Simulation summary

When W2MoSi6 (Fmmm) is calculated with PET-OMAD-S (machine-learned potential), the bulk modulus is 211 GPa. We ran GGA-PBE on B1 zirconium nitride and found that its bulk modulus is 240 GPa. Experimentally, it has a bulk modulus of 248 GPa. When SnGe (P63mc) is calculated with MACE-MPA-0 (machine-learned potential), the bulk modulus is 53 GPa. When TaOS (Cmmm) is calculated with CHGNet 0.3.0 (machine-learned potential), the bulk modulus is 153 GPa.